Calculated properties

- c-BN: r2SCAN average volume per atom 5.9 Å³/atom; vs measured: volume 5.91 Å³/atom (diffraction)
- Sn2SSe3 in P-3m1: PBE+D3(BJ) average volume per atom 24.7 Å³/atom